Relaxed structures from a DFT study of Si on P's site in GaP (F-43m)

They can include metastable forms and reference structures, such as a clean host or a free molecule. Learned potentials proposed many of the starting structures, and made any amorphous part.

A periodic cell (Ga27P26Si, charge -1), relaxed in r2SCAN:
54
Lattice="-8.178 0 8.178 0 8.178 8.178 -8.178 8.178 0" pbc="T T T"
Ga -5.448 2.732 2.727
Ga -8.18 5.466 2.73
Ga -10.894 8.176 2.729
Ga -8.17 10.891 2.721
P -4.084 4.097 4.09
P -6.802 6.816 4.09
P -9.548 9.548 4.098
Ga -5.464 5.46 5.448
Ga -8.179 8.175 5.442
Ga -8.174 2.727 5.469
Ga -13.624 8.176 5.46
Ga -10.902 10.903 5.45
P -6.795 4.094 6.812
P -9.534 6.808 6.819
P -4.082 6.816 6.809
P -12.253 9.548 6.804
P -6.813 9.542 6.81
P -9.539 12.274 6.812
Ga -10.884 2.728 8.178
Ga -8.173 5.437 8.18
Ga -13.623 5.466 8.172
Ga -16.333 8.194 8.199
Ga -10.91 8.175 8.173
Ga -5.448 8.179 8.174
Ga -13.631 10.891 8.183
Ga -8.177 10.91 8.175
Ga -10.9 13.637 8.187
P -12.261 6.815 9.55
P -6.812 6.813 9.541
P -9.542 9.541 9.539
P -4.082 9.541 9.542
Si -14.992 9.563 9.538
P -12.259 12.273 9.526
P -6.812 12.274 9.54
P -9.543 14.992 9.532
P -9.541 4.094 9.558
Ga -10.904 5.46 10.89
Ga -13.651 8.198 10.878
Ga -8.179 8.179 10.905
Ga -10.917 10.906 10.904
Ga -13.629 13.616 10.902
P -9.543 6.816 12.271
P -12.266 9.526 12.263
P -6.81 9.54 12.27
P -15.004 12.272 12.27
P -9.535 12.258 12.267
P -12.267 14.987 12.265
Ga -10.902 8.2 13.627
Ga -13.626 10.906 13.612
Ga -16.342 13.637 13.63
Ga -10.901 13.625 13.63
P -9.536 9.524 14.994
P -12.265 12.258 14.995
P -15 14.993 14.989

A periodic cell (Ga27P26Si, charge +1), relaxed in r2SCAN with forces of up to 0.10 eV/Å left:
54
Lattice="-8.178 0 8.178 0 8.178 8.178 -8.178 8.178 0" pbc="T T T"
Ga -2.717 0.006 2.711
Ga -8.176 5.458 2.725
P -4.09 4.071 4.083
P -6.805 6.796 4.092
P -9.522 9.528 4.074
Ga -5.448 5.463 5.444
Ga -8.162 8.182 5.448
Ga -5.463 0.007 5.455
Ga -2.726 2.744 5.451
Ga -10.901 5.457 5.452
P -6.821 4.096 6.801
P -9.544 6.822 6.809
P -4.082 6.801 6.811
P -12.28 9.529 6.831
P -6.805 9.535 6.813
P -9.535 12.247 6.817
Ga -8.173 0.015 8.174
Ga -5.454 2.805 8.181
Ga -13.627 5.459 8.177
Ga -8.181 5.473 8.172
Ga -2.718 5.463 8.173
Ga -10.907 8.183 8.191
Ga -5.447 8.179 8.173
Ga -8.17 10.9 8.182
P -9.549 4.095 9.532
P -12.261 6.798 9.547
P -6.811 6.809 9.541
Si -14.991 9.514 9.54
P -9.54 9.534 9.546
P -4.086 9.534 9.534
P -6.812 12.26 9.539
P -9.542 14.973 9.532
P -12.252 12.273 9.552
Ga -8.171 2.805 10.904
Ga -10.909 5.465 10.904
Ga -5.442 5.476 10.911
Ga -13.63 8.192 10.905
Ga -8.18 8.179 10.905
Ga -10.905 10.902 10.913
Ga -5.456 10.9 10.897
P -9.542 6.801 12.268
P -12.258 9.52 12.272
P -6.819 9.533 12.266
P -14.978 12.274 12.28
P -9.539 12.26 12.27
P -12.256 15.002 12.274
Ga -8.179 5.464 13.634
Ga -10.903 8.193 13.627
Ga -13.616 10.903 13.626
Ga -8.184 10.902 13.633
P -9.545 9.518 14.985
P -12.261 12.26 14.993
P -14.997 14.972 14.987
Ga -10.896 10.902 16.347

A periodic cell (Ga27P26Si, charge +1, atomic moments summing to 1.2 μB), relaxed in r2SCAN:
54
Lattice="-8.178 0 8.178 0 8.178 8.178 -8.178 8.178 0" pbc="T T T"
Ga -8.164 5.465 2.726
Ga -0.045 2.752 2.756
P -4.091 4.088 4.085
P -6.802 6.817 4.091
P -9.553 9.52 4.105
Ga -2.724 2.753 5.449
Ga -5.451 5.461 5.449
Ga -10.9 5.452 5.452
Ga -8.168 8.176 5.461
Ga -2.726 8.172 5.45
Ga -5.445 10.903 5.463
P -6.819 4.085 6.807
P -9.536 6.806 6.816
P -4.091 6.809 6.82
P -12.247 9.52 6.799
P -6.811 9.537 6.818
P -9.53 12.264 6.822
Ga -5.418 2.751 8.126
Ga -13.627 5.465 8.186
Ga -8.175 5.452 8.18
Ga -2.721 5.462 8.17
Ga -10.892 8.177 8.184
Ga -5.455 8.18 8.182
Ga -8.167 10.905 8.185
Ga -2.737 10.907 8.176
P -9.548 4.086 9.535
P -12.261 6.817 9.547
P -6.813 6.805 9.54
P -9.533 9.538 9.54
P -4.09 9.537 9.54
P -12.259 12.255 9.549
P -6.81 12.271 9.541
P -9.534 14.996 9.544
Si -14.982 9.531 9.551
Ga -10.907 5.463 10.905
Ga -5.455 5.451 10.899
Ga -13.597 8.205 10.936
Ga -8.172 8.18 10.898
Ga -2.736 8.179 10.899
Ga -10.889 10.902 10.908
Ga -5.454 10.906 10.898
P -9.533 6.81 12.263
P -12.243 9.541 12.286
P -6.812 9.538 12.262
P -14.985 12.256 12.272
P -9.534 12.273 12.262
P -12.265 14.979 12.265
Ga -8.181 5.461 13.63
Ga -5.453 8.178 13.615
Ga -8.178 10.906 13.616
P -9.562 9.547 14.97
P -12.268 12.272 14.995
P -14.988 14.995 14.994
Ga -8.215 8.207 16.309

A periodic cell (Ga27P26Si, atomic moments summing to 0.6 μB), relaxed in r2SCAN:
54
Lattice="-8.178 0 8.178 0 8.178 8.178 -8.178 8.178 0" pbc="T T T"
Ga -5.447 2.724 2.723
Ga -8.172 5.457 2.73
Ga -10.889 8.178 2.721
P -4.082 4.081 4.088
P -6.798 6.802 4.094
P -9.528 9.533 4.089
Ga -5.448 5.459 5.45
Ga -8.163 8.175 5.45
Ga -8.172 2.722 5.464
Ga -2.718 2.734 5.453
Ga -10.896 5.45 5.454
Ga -13.628 8.178 5.46
P -6.802 4.092 6.81
P -9.534 6.812 6.816
P -4.078 6.809 6.814
P -12.261 9.534 6.821
P -6.803 9.538 6.813
P -9.53 12.258 6.818
Ga -10.884 2.722 8.176
Ga -5.447 2.762 8.186
Ga -13.618 5.459 8.177
Ga -8.171 5.454 8.178
Ga -16.335 8.19 8.189
Ga -10.902 8.175 8.186
Ga -5.444 8.179 8.177
Ga -8.167 10.901 8.182
Ga -10.892 13.638 8.181
P -9.537 4.091 9.546
P -6.806 6.809 9.543
Si -14.981 9.53 9.546
P -9.536 9.536 9.545
P -4.078 9.535 9.54
P -12.249 12.273 9.543
P -6.805 12.265 9.542
P -9.536 14.981 9.535
P -12.255 6.803 9.552
Ga -8.161 2.762 10.905
Ga -10.898 5.459 10.9
Ga -13.632 8.19 10.899
Ga -8.172 8.178 10.906
Ga -10.904 10.901 10.911
Ga -13.618 13.636 10.909
P -9.535 6.808 12.271
P -12.254 9.521 12.271
P -6.808 9.535 12.27
P -14.983 12.272 12.28
P -9.531 12.257 12.272
P -12.255 14.995 12.273
Ga -10.895 8.194 13.631
Ga -13.613 10.902 13.622
Ga -16.344 13.638 13.635
P -9.533 9.519 14.994
P -12.255 12.257 14.997
P -14.992 14.98 14.991

A periodic cell (Ga64P63Si, charge -1), relaxed in r2SCAN:
128
Lattice="-10.904 0 10.904 0 10.904 10.904 -10.904 10.904 0" pbc="T T T"
Ga -10.906 8.194 2.727
Ga -13.616 10.903 2.727
P -4.092 4.089 4.089
P -6.817 6.814 4.088
P -9.528 9.529 4.101
P -12.282 12.28 4.103
Ga -5.455 5.452 5.449
Ga -10.905 10.903 5.437
Ga -10.906 5.454 5.454
Ga -13.63 8.177 5.452
Ga -8.185 8.176 5.454
Ga -16.354 10.902 5.454
Ga -13.634 13.626 5.455
P -6.816 4.089 6.812
P -9.539 6.814 6.815
P -4.09 6.816 6.814
P -12.267 9.541 6.814
P -6.816 9.542 6.815
P -14.993 12.268 6.815
P -9.54 12.265 6.806
P -12.267 14.993 6.817
Ga -10.906 2.728 8.195
Ga -13.629 5.45 8.179
Ga -8.185 5.455 8.175
Ga -16.357 8.177 8.178
Ga -10.907 8.175 8.175
Ga -5.455 8.182 8.179
Ga -19.081 10.903 8.192
Ga -13.632 10.902 8.175
Ga -8.182 10.907 8.175
Ga -16.353 13.626 8.174
Ga -10.9 13.626 8.172
Ga -13.629 16.356 8.179
P -9.526 4.101 9.53
P -12.266 6.814 9.542
P -6.815 6.816 9.541
P -14.994 9.541 9.541
P -9.542 9.539 9.54
P -4.09 9.541 9.541
P -17.705 12.28 9.526
P -12.268 12.267 9.54
P -6.814 12.267 9.54
P -14.991 14.993 9.541
P -9.542 14.993 9.539
P -12.267 17.717 9.541
Ga -13.613 2.728 10.902
Ga -10.906 5.437 10.902
Ga -16.354 5.454 10.902
Ga -19.081 8.194 10.902
Ga -13.633 8.176 10.901
Ga -8.182 8.174 10.907
Ga -21.798 10.912 10.914
Ga -16.371 10.902 10.902
Ga -10.905 10.904 10.902
Ga -5.45 10.907 10.907
Ga -19.089 13.621 10.911
Ga -13.636 13.626 10.908
Ga -8.178 13.631 10.903
Ga -16.353 16.359 10.91
Ga -10.9 16.36 10.907
Ga -13.633 19.08 10.91
P -12.279 4.102 12.282
P -14.992 6.814 12.269
P -9.541 6.806 12.267
P -17.707 9.528 12.28
P -12.268 9.539 12.266
P -6.814 9.539 12.268
Si -20.446 12.271 12.266
P -15.002 12.265 12.268
P -9.541 12.266 12.267
P -4.08 12.266 12.265
P -17.708 15.006 12.252
P -12.269 14.993 12.266
P -6.814 14.992 12.267
P -14.993 17.719 12.265
P -9.541 17.727 12.267
P -12.281 20.432 12.253
Ga -13.633 5.455 13.624
Ga -16.354 8.176 13.623
Ga -10.901 8.174 13.627
Ga -19.093 10.913 13.619
Ga -13.633 10.907 13.626
Ga -8.177 10.903 13.631
Ga -21.802 13.621 13.623
Ga -16.373 13.631 13.631
Ga -10.905 13.631 13.63
Ga -5.448 13.625 13.625
Ga -19.081 16.342 13.631
Ga -13.633 16.358 13.632
Ga -8.182 16.359 13.626
Ga -16.353 19.079 13.632
P -12.267 6.816 14.993
P -14.993 9.542 14.992
P -9.54 9.539 14.994
P -17.709 12.252 15.003
P -12.268 12.267 14.994
P -6.815 12.267 14.994
P -20.46 15.006 15.004
P -14.994 14.991 14.991
P -9.541 14.992 14.994
P -17.72 17.718 14.992
P -12.266 17.719 14.991
P -14.992 20.445 14.992
Ga -19.081 13.631 16.339
Ga -13.629 8.182 16.353
Ga -16.355 10.913 16.357
Ga -10.901 10.907 16.359
Ga -13.633 13.632 16.359
Ga -8.183 13.626 16.36
Ga -21.802 16.359 16.358
Ga -16.357 16.354 16.355
Ga -19.079 19.079 16.359
P -12.267 9.541 17.718
P -14.993 12.265 17.719
P -9.543 12.266 17.728
P -17.721 14.991 17.718
P -12.265 14.99 17.72
P -20.447 17.718 17.718
P -14.993 17.716 17.719
P -17.719 20.445 17.72
Ga -13.633 10.912 19.079
Ga -16.354 13.632 19.079
Ga -19.08 16.358 19.079
Ga -21.802 19.079 19.079
P -12.278 12.251 20.434
P -14.992 14.99 20.447
P -17.721 17.718 20.446
P -20.459 20.433 20.432

A periodic cell (Ga64P63Si, charge +1), relaxed in r2SCAN:
128
Lattice="-10.904 0 10.904 0 10.904 10.904 -10.904 10.904 0" pbc="T T T"
Ga -2.717 0.003 2.716
Ga -8.177 5.455 2.726
Ga -10.902 8.187 2.725
Ga -5.449 8.177 2.727
P -4.087 4.081 4.085
P -6.811 6.806 4.092
P -9.53 9.522 4.099
P -12.255 12.262 4.078
Ga -5.454 0.003 5.449
Ga -2.723 2.737 5.449
Ga -10.894 10.906 5.444
Ga -10.906 5.452 5.453
Ga -5.45 5.453 5.453
Ga -13.628 8.181 5.45
Ga -8.177 8.176 5.456
P -6.818 4.081 6.817
P -9.543 6.811 6.815
P -4.089 6.808 6.815
P -12.266 9.542 6.811
P -6.813 9.536 6.816
P -14.992 12.258 6.815
P -9.538 12.265 6.812
P -12.264 14.985 6.814
Ga -8.187 0.003 8.186
Ga -5.455 2.737 8.181
Ga -13.632 5.455 8.176
Ga -8.179 5.466 8.171
Ga -2.728 5.453 8.176
Ga -16.358 8.181 8.18
Ga -10.905 8.182 8.176
Ga -5.452 8.184 8.178
Ga -0.001 8.176 8.174
Ga -13.628 10.906 8.181
Ga -8.177 10.907 8.175
Ga -10.9 13.629 8.179
P -9.543 4.099 9.529
P -12.271 6.818 9.537
P -6.816 6.811 9.542
P -14.996 9.542 9.542
P -9.54 9.538 9.539
P -4.09 9.536 9.54
P -12.266 12.264 9.542
P -6.813 12.262 9.539
P -14.994 14.985 9.544
P -9.54 14.989 9.541
P -12.27 17.71 9.538
P -17.73 12.262 9.552
Ga -10.902 0.009 10.903
Ga -13.624 2.724 10.898
Ga -8.186 2.781 10.91
Ga -16.355 5.452 10.902
Ga -10.909 5.463 10.899
Ga -5.446 5.466 10.904
Ga -19.083 8.187 10.905
Ga -13.632 8.183 10.903
Ga -8.18 8.184 10.906
Ga -2.729 8.176 10.903
Ga -16.364 10.907 10.914
Ga -10.903 10.904 10.905
Ga -5.45 10.907 10.903
Ga -13.629 13.629 10.908
Ga -8.176 13.629 10.902
Ga -10.904 16.358 10.903
P -12.277 4.098 12.265
P -14.992 6.811 12.265
P -9.54 6.81 12.267
P -17.709 9.523 12.278
P -12.269 9.538 12.268
P -6.813 9.538 12.266
Si -20.445 12.245 12.266
P -14.995 12.265 12.27
P -9.541 12.263 12.267
P -4.086 12.265 12.265
P -17.708 15.002 12.27
P -12.267 14.989 12.267
P -6.815 14.989 12.267
P -14.993 17.714 12.27
P -9.541 17.715 12.267
P -12.276 20.426 12.256
Ga -10.894 2.781 13.625
Ga -13.635 5.465 13.629
Ga -8.172 5.463 13.636
Ga -10.902 8.184 13.628
Ga -5.449 8.183 13.63
Ga -19.084 10.913 13.63
Ga -13.632 10.907 13.63
Ga -8.179 10.903 13.629
Ga -16.361 13.628 13.636
Ga -10.906 13.629 13.632
Ga -5.453 13.628 13.627
Ga -13.63 16.355 13.632
P -12.265 6.811 14.991
P -14.992 9.536 14.995
P -9.541 9.538 14.995
P -17.708 12.251 15.003
P -12.269 12.262 14.995
P -6.816 12.263 14.992
P -20.441 15.004 15.005
P -14.994 14.989 14.994
P -9.541 14.989 14.993
P -17.714 17.723 14.998
P -12.267 17.715 14.993
P -14.988 20.446 14.992
Ga -10.903 5.466 16.363
Ga -13.629 8.184 16.355
Ga -8.177 8.183 16.358
Ga -16.351 10.912 16.36
Ga -10.905 10.907 16.358
Ga -19.075 13.629 16.351
Ga -13.63 13.633 16.357
Ga -8.181 13.629 16.355
Ga -16.354 16.358 16.358
P -12.268 9.536 17.718
P -14.992 12.264 17.719
P -9.543 12.265 17.721
P -17.717 14.989 17.718
P -12.268 14.99 17.721
P -20.442 17.715 17.719
P -14.993 17.72 17.719
P -17.719 20.446 17.723
Ga -13.634 10.912 19.077
Ga -16.354 13.634 19.081
Ga -10.91 13.628 19.087
Ga -19.079 16.355 19.081
P -12.277 12.25 20.435
P -14.99 14.989 20.444
P -17.719 17.715 20.445
P -20.456 20.425 20.434

A periodic cell (Ga64P63Si, atomic moments summing to 0.6 μB), relaxed in r2SCAN:
128
Lattice="-10.904 0 10.904 0 10.904 10.904 -10.904 10.904 0" pbc="T T T"
Ga -2.719 0 2.717
Ga -10.905 8.188 2.727
P -4.09 4.086 4.089
P -6.818 6.813 4.087
P -9.53 9.524 4.101
P -12.263 12.263 4.087
Ga -2.722 2.732 5.448
Ga -5.456 5.457 5.449
Ga -10.896 10.902 5.446
Ga -5.451 0 5.452
Ga -10.905 5.455 5.454
Ga -13.632 8.179 5.453
Ga -8.182 8.177 5.456
P -6.816 4.087 6.814
P -9.539 6.813 6.817
P -4.089 6.81 6.815
P -12.268 9.541 6.814
P -6.815 9.54 6.815
P -14.993 12.265 6.815
P -9.536 12.266 6.812
P -12.266 14.99 6.816
Ga -8.186 0 8.185
Ga -10.909 2.725 8.188
Ga -5.456 2.732 8.181
Ga -13.629 5.45 8.179
Ga -8.18 5.462 8.174
Ga -2.723 5.457 8.181
Ga -16.355 8.18 8.176
Ga -10.904 8.179 8.175
Ga -5.452 8.185 8.177
Ga -13.631 10.905 8.177
Ga -8.178 10.906 8.178
Ga -10.901 13.627 8.176
P -9.537 4.102 9.53
P -12.269 6.819 9.539
P -6.813 6.814 9.54
P -14.994 9.541 9.541
P -9.541 9.539 9.541
P -4.089 9.54 9.541
P -17.722 12.264 9.544
P -12.269 12.267 9.54
P -6.815 12.268 9.541
P -14.992 14.99 9.542
P -9.542 14.991 9.539
P -12.265 17.716 9.543
Ga -10.902 0.006 10.905
Ga -13.62 2.725 10.899
Ga -8.187 2.754 10.911
Ga -16.354 5.455 10.904
Ga -10.907 5.455 10.9
Ga -5.448 5.461 10.906
Ga -19.08 8.188 10.903
Ga -13.633 8.179 10.904
Ga -8.179 8.179 10.905
Ga -2.729 8.177 10.907
Ga -16.363 10.902 10.912
Ga -10.905 10.905 10.903
Ga -5.453 10.906 10.904
Ga -13.633 13.627 10.908
Ga -8.179 13.632 10.904
Ga -10.901 16.358 10.907
P -12.276 4.101 12.271
P -14.991 6.812 12.269
P -9.541 6.811 12.267
P -17.707 9.525 12.279
P -12.266 9.538 12.267
P -6.815 9.538 12.268
Si -20.445 12.249 12.267
P -14.996 12.265 12.272
P -9.541 12.264 12.268
P -4.087 12.266 12.263
P -17.71 15.004 12.263
P -12.269 14.991 12.266
P -6.813 14.99 12.267
P -14.995 17.716 12.266
P -9.54 17.722 12.267
P -12.279 20.429 12.256
Ga -10.896 2.754 13.624
Ga -13.634 5.461 13.628
Ga -16.353 8.176 13.627
Ga -10.903 8.179 13.63
Ga -19.084 10.909 13.629
Ga -13.63 10.906 13.63
Ga -8.177 10.905 13.631
Ga -16.365 13.63 13.635
Ga -10.904 13.632 13.629
Ga -5.45 13.628 13.627
Ga -19.079 16.359 13.634
Ga -13.631 16.359 13.63
Ga -8.181 16.356 13.627
Ga -16.353 19.083 13.63
P -12.269 6.815 14.995
P -14.994 9.54 14.993
P -9.54 9.539 14.993
P -17.707 12.253 15.004
P -12.267 12.268 14.994
P -6.813 12.266 14.995
P -20.449 15.005 15.004
P -14.992 14.992 14.992
P -9.541 14.991 14.995
P -17.717 17.722 14.995
P -12.269 17.718 14.995
P -14.991 20.446 14.992
Ga -19.076 13.63 16.347
Ga -10.902 5.462 16.36
Ga -13.631 8.186 16.357
Ga -16.353 10.914 16.36
Ga -10.904 10.906 16.355
Ga -13.632 13.633 16.358
Ga -8.181 13.628 16.358
Ga -16.356 16.356 16.355
Ga -19.082 19.083 16.359
P -12.267 9.54 17.719
P -14.992 12.265 17.719
P -9.545 12.266 17.722
P -17.719 14.992 17.72
P -12.265 14.991 17.719
P -20.446 17.716 17.718
P -14.992 17.714 17.72
P -17.72 20.446 17.721
Ga -10.901 8.177 19.078
Ga -13.634 10.913 19.078
Ga -16.353 13.632 19.08
Ga -19.082 16.359 19.081
P -12.279 12.252 20.433
P -14.993 14.991 20.447
P -17.717 17.718 20.443
P -20.457 20.429 20.433

A periodic cell (Ga27P26Si, net moment 1 μB), relaxed in HSE06:
54
Lattice="-8.178 0 8.178 0 8.178 8.178 -8.178 8.178 0" pbc="T T T"
Ga -5.446 2.723 2.724
Ga -8.17 5.454 2.73
Ga -5.44 8.176 2.734
P -4.081 4.08 4.089
P -6.8 6.798 4.099
P -9.522 9.528 4.081
Ga -8.177 2.72 5.458
Ga -2.718 2.737 5.454
Ga -10.893 5.446 5.455
Ga -5.443 5.458 5.45
Ga -8.159 8.173 5.453
P -6.813 4.099 6.802
P -9.535 6.816 6.814
P -4.077 6.809 6.813
P -12.268 9.528 6.827
P -6.803 9.536 6.819
P -9.532 12.259 6.818
Ga -10.89 2.72 8.172
Ga -5.445 2.791 8.181
Ga -13.62 5.453 8.179
Ga -8.171 5.46 8.178
Ga -16.35 8.175 8.173
Ga -10.896 8.173 8.191
Ga -5.439 8.176 8.177
Ga -8.167 10.902 8.181
Ga -10.893 13.639 8.179
P -9.545 4.098 9.537
P -12.251 6.799 9.548
P -6.806 6.816 9.543
Si -14.985 9.509 9.542
P -9.529 9.538 9.545
P -4.08 9.538 9.541
P -6.807 12.262 9.543
P -9.538 14.976 9.539
P -12.243 12.277 9.553
Ga -8.165 2.79 10.907
Ga -10.899 5.459 10.906
Ga -8.172 8.176 10.909
Ga -10.898 10.897 10.914
Ga -13.618 13.643 10.908
Ga -10.895 16.352 10.895
P -9.535 6.808 12.272
P -12.25 9.525 12.278
P -6.809 9.538 12.268
P -14.974 12.279 12.285
P -9.531 12.261 12.268
P -12.251 14.992 12.275
Ga -10.895 8.189 13.632
Ga -13.613 10.898 13.63
Ga -16.348 13.638 13.635
Ga -13.632 16.352 13.631
P -9.539 9.524 14.987
P -12.257 12.261 14.996
P -14.987 14.975 14.987

A periodic cell (Ga27P26Si, charge -1), relaxed in HSE06:
54
Lattice="-8.178 0 8.178 0 8.178 8.178 -8.178 8.178 0" pbc="T T T"
Ga -5.448 2.732 2.727
Ga -8.18 5.466 2.73
Ga -10.894 8.176 2.729
Ga -8.17 10.891 2.721
P -4.084 4.097 4.09
P -6.802 6.816 4.09
P -9.548 9.548 4.098
Ga -5.464 5.46 5.448
Ga -8.179 8.175 5.442
Ga -8.174 2.727 5.469
Ga -13.624 8.176 5.46
Ga -10.902 10.903 5.45
P -6.795 4.094 6.812
P -9.534 6.808 6.819
P -4.082 6.816 6.809
P -12.253 9.548 6.804
P -6.813 9.542 6.81
P -9.539 12.274 6.812
Ga -10.884 2.728 8.178
Ga -8.173 5.437 8.18
Ga -13.623 5.466 8.172
Ga -16.333 8.194 8.199
Ga -10.91 8.175 8.173
Ga -5.448 8.179 8.174
Ga -13.631 10.891 8.183
Ga -8.177 10.91 8.175
Ga -10.9 13.637 8.187
P -12.261 6.815 9.55
P -6.812 6.813 9.541
P -9.542 9.541 9.539
P -4.082 9.541 9.542
Si -14.992 9.563 9.538
P -12.259 12.273 9.526
P -6.812 12.274 9.54
P -9.543 14.992 9.532
P -9.541 4.094 9.558
Ga -10.904 5.46 10.89
Ga -13.651 8.198 10.878
Ga -8.179 8.179 10.905
Ga -10.917 10.906 10.904
Ga -13.629 13.616 10.902
P -9.543 6.816 12.271
P -12.266 9.526 12.263
P -6.81 9.54 12.27
P -15.004 12.272 12.27
P -9.535 12.258 12.267
P -12.267 14.987 12.265
Ga -10.902 8.2 13.627
Ga -13.626 10.906 13.612
Ga -16.342 13.637 13.63
Ga -10.901 13.625 13.63
P -9.536 9.524 14.994
P -12.265 12.258 14.995
P -15 14.993 14.989

A periodic cell (Ga27P26Si, charge +1, net moment 2 μB), relaxed in HSE06 with forces of up to 0.16 eV/Å left:
54
Lattice="-8.178 0 8.178 0 8.178 8.178 -8.178 8.178 0" pbc="T T T"
Ga -5.45 5.46 0.011
Ga -8.162 5.46 2.726
Ga -2.73 5.461 2.734
Ga -0.066 2.773 2.772
P -4.089 4.083 4.085
P -6.808 6.813 4.097
P -9.551 9.508 4.105
Ga -2.724 2.752 5.45
Ga -5.442 5.459 5.447
Ga -10.9 5.452 5.452
Ga -0.01 5.461 5.453
Ga -8.165 8.174 5.47
Ga -2.725 8.167 5.45
Ga -5.442 10.901 5.47
P -6.827 4.091 6.798
P -9.538 6.805 6.814
P -4.09 6.811 6.82
P -12.248 9.508 6.8
P -6.81 9.54 6.822
P -9.531 12.26 6.821
Ga -5.405 2.773 8.103
Ga -8.174 5.459 8.18
Ga -2.72 5.461 8.163
Ga -10.883 8.175 8.188
Ga -5.453 8.18 8.181
Ga -8.167 10.904 8.185
Ga -2.746 10.906 8.173
P -9.553 4.09 9.525
P -12.256 6.815 9.543
P -6.813 6.812 9.54
P -9.53 9.54 9.542
P -4.094 9.54 9.539
P -6.81 12.268 9.541
Si -14.975 9.51 9.558
P -12.258 12.256 9.557
P -9.537 14.997 9.551
Ga -5.456 5.458 10.898
Ga -8.172 8.18 10.9
Ga -2.746 8.179 10.898
Ga -10.882 10.9 10.911
Ga -5.454 10.905 10.899
Ga -13.576 8.19 10.96
P -9.533 6.811 12.262
P -12.235 9.549 12.294
P -6.813 9.54 12.259
P -14.976 12.258 12.275
P -9.535 12.279 12.261
P -12.264 14.978 12.265
Ga -5.454 8.178 13.605
Ga -8.18 10.906 13.607
P -9.57 9.558 14.96
P -12.269 12.278 14.994
P -14.98 14.995 14.99
Ga -8.239 8.197 16.284

A periodic cell (Ga27P26Si, charge +1), relaxed in HSE06:
54
Lattice="-8.178 0 8.178 0 8.178 8.178 -8.178 8.178 0" pbc="T T T"
Ga -8.177 5.452 2.725
Ga -2.732 5.463 2.731
Ga -5.437 8.182 2.744
P -4.09 4.068 4.084
P -6.805 6.791 4.094
P -9.51 9.513 4.062
Ga -2.724 2.748 5.45
Ga -5.443 5.462 5.444
Ga -10.901 5.456 5.452
Ga -0.005 5.461 5.456
Ga -8.149 8.178 5.454
P -6.83 4.103 6.8
P -9.548 6.832 6.804
P -4.084 6.8 6.813
P -12.292 9.511 6.841
P -6.804 9.537 6.82
P -9.535 12.244 6.818
Ga -5.44 2.846 8.164
Ga -13.627 5.453 8.176
Ga -8.185 5.483 8.169
Ga -2.716 5.462 8.169
Ga -10.9 8.177 8.205
Ga -5.446 8.175 8.175
Ga -8.168 10.899 8.186
P -9.55 4.102 9.524
P -12.261 6.794 9.548
P -6.812 6.811 9.54
Si -14.993 9.478 9.541
P -9.534 9.537 9.548
P -4.09 9.538 9.533
P -6.812 12.263 9.54
P -9.544 14.969 9.532
P -12.253 12.279 9.56
Ga -8.18 2.845 10.914
Ga -5.44 5.486 10.913
Ga -8.178 8.174 10.905
Ga -2.723 8.18 10.875
Ga -10.899 10.898 10.912
Ga -5.457 10.899 10.895
P -9.541 6.8 12.268
P -12.252 9.529 12.279
P -6.821 9.537 12.261
P -14.97 12.281 12.281
P -9.543 12.261 12.271
P -12.251 15.011 12.277
Ga -10.903 8.186 13.628
Ga -5.476 8.177 13.625
Ga -13.618 10.899 13.633
Ga -8.185 10.898 13.627
P -9.551 9.525 14.979
P -12.257 12.261 14.989
P -14.999 14.967 14.984
Ga -8.185 8.184 16.336
Ga -10.901 10.898 16.347

A periodic cell (Ga27P26Si, net moment 1 μB), relaxed in DD-RSH-CAM:
54
Lattice="-8.178 0 8.178 0 8.178 8.178 -8.178 8.178 0" pbc="T T T"
Ga -5.447 2.723 2.724
Ga -8.17 5.453 2.73
Ga -5.438 8.173 2.736
P -4.082 4.079 4.089
P -6.801 6.798 4.099
P -9.522 9.529 4.081
Ga -5.442 5.457 5.45
Ga -8.177 2.72 5.458
Ga -2.718 2.736 5.453
Ga -10.893 5.446 5.455
Ga -8.159 8.173 5.453
P -6.814 4.1 6.801
P -9.535 6.816 6.814
P -4.077 6.809 6.812
P -12.268 9.528 6.827
P -6.803 9.536 6.819
P -9.532 12.259 6.818
Ga -10.89 2.719 8.172
Ga -5.443 2.792 8.18
Ga -13.62 5.452 8.179
Ga -8.172 5.46 8.178
Ga -10.896 8.174 8.191
Ga -5.439 8.175 8.177
Ga -8.167 10.901 8.181
Ga -10.893 13.638 8.178
P -9.546 4.099 9.536
P -12.251 6.799 9.547
P -6.806 6.816 9.542
Si -14.985 9.51 9.542
P -9.529 9.538 9.545
P -4.08 9.539 9.54
P -6.807 12.263 9.543
P -9.54 14.975 9.54
P -12.242 12.279 9.554
Ga -8.166 2.792 10.909
Ga -10.899 5.458 10.906
Ga -8.173 8.176 10.909
Ga -10.898 10.896 10.914
Ga -13.617 13.643 10.909
Ga -10.894 16.352 10.895
P -9.535 6.809 12.272
P -12.25 9.526 12.279
P -6.809 9.539 12.268
P -14.973 12.28 12.286
P -9.531 12.261 12.269
P -12.251 14.993 12.275
Ga -10.895 8.188 13.632
Ga -13.613 10.897 13.63
Ga -16.349 13.637 13.635
Ga -13.631 16.352 13.631
P -9.539 9.525 14.987
P -12.257 12.261 14.996
P -14.986 14.974 14.986
Ga -16.352 16.35 16.349
